Computed values

Mo2IrRh (Cmmm) by PET-OMat-S (machine-learned potential) → G_Hill 149.9 GPa, polycrystalline Young's modulus (Hill) 381.3 GPa, Poisson's ratio (Voigt–Reuss–Hill average) 0.272, v_L (polycrystal) 5.927 km s⁻¹, transverse acoustic velocity v_T in polycrystalline form 3.319 km s⁻¹, Debye temperature (elastic) 447.4 K
LiVPd2 (P4/mmm, no. 123) by PET-OMAD-S (machine-learned potential) → G_Hill 58.98 GPa, polycrystalline Young's modulus (Hill) 147.6 GPa, c11 224.8 GPa, c12 64.69 GPa, c13 69.92 GPa, c33 99.49 GPa
Te4Sb3AsBr4 (Cm, no. 8) by PET-MAD-S 1.6+D3(BJ) (machine-learned potential) → G_Hill 9.45 GPa, polycrystalline Young's modulus (Hill) 24.02 GPa, Poisson's ratio (Voigt–Reuss–Hill average) 0.271
zinc blende InSb by PBEsol → G_Hill 20.46 GPa, polycrystalline Young's modulus (Hill) 52.90 GPa, c11 60.67 GPa, c12 33.53 GPa, c44 26.93 GPa, Poisson's ratio (Voigt–Reuss–Hill average) 0.293; vs lab value: shear modulus = 22.1 GPa (isotropic average of measured elastic constants), Young's modulus = 61.9 GPa (zincblende, isotropic polycrystal average), C11 = 66.7 GPa (300 K), C12 = 36.45 GPa (300 K, ultrasound), C44 = 30.1 GPa (zincblende), Poisson's ratio = 0.298 (isotropic average of measured elastic constants)
Ba2SrAs2 (P-3m1, no. 164) by N12 → G_Hill 13.26 GPa, polycrystalline Young's modulus (Hill) 34.83 GPa, c11 51.55 GPa, c12 29.20 GPa, c13 18.71 GPa, c33 45.80 GPa
ZrZnCuIn (F-43m, no. 216) by PET-MAD-S 1.6 (machine-learned potential) → G_Hill 30.01 GPa, polycrystalline Young's modulus (Hill) 81.68 GPa, c11 129.0 GPa, c12 82.22 GPa, c44 35.46 GPa, Poisson's ratio (Voigt–Reuss–Hill average) 0.361
Rb2PdF3Br (Amm2, no. 38) by PET-MAD-S 1.6+D3(BJ) (machine-learned potential) → G_Hill 13.05 GPa, polycrystalline Young's modulus (Hill) 33.85 GPa, Poisson's ratio (Voigt–Reuss–Hill average) 0.297, v_L (polycrystal) 3.159 km s⁻¹, transverse acoustic velocity v_T in polycrystalline form 1.698 km s⁻¹, Debye temperature (elastic) 202.3 K
CdHg2SeTe2 (P3m1, no. 156) by Stillinger-Weber (force field) → G_Hill 17.44 GPa, polycrystalline Young's modulus (Hill) 46.36 GPa, c11 71.08 GPa, c12 33.96 GPa, c13 30.95 GPa, c33 72.37 GPa
ordered CdS0.6Te0.4 (Imm2, no. 44) by PBEsol → G_Hill 16.07 GPa, polycrystalline Young's modulus (Hill) 43.63 GPa, Poisson's ratio (Voigt–Reuss–Hill average) 0.358, v_L (polycrystal) 3.664 km s⁻¹, transverse acoustic velocity v_T in polycrystalline form 1.725 km s⁻¹
Ba2Zn2SnAs (P-6m2) by MACE-MPA-0 (machine-learned potential) → G_Hill 20.35 GPa, polycrystalline Young's modulus (Hill) 51.33 GPa, c11 71.70 GPa, c12 27.90 GPa, c13 23.27 GPa, c33 42.59 GPa
K2CsNbO4 (I-4, no. 82) by PBEsol → G_Hill 8.96 GPa, polycrystalline Young's modulus (Hill) 24.55 GPa, c11 39.18 GPa, c12 24.16 GPa, c13 27.75 GPa
CaAl2SiSn (P3m1, no. 156) by PET-OMAD-S (machine-learned potential) → G_Hill 18.85 GPa, polycrystalline Young's modulus (Hill) 50.34 GPa, c11 88.68 GPa, c12 43.86 GPa, c13 34.26 GPa, c33 65.13 GPa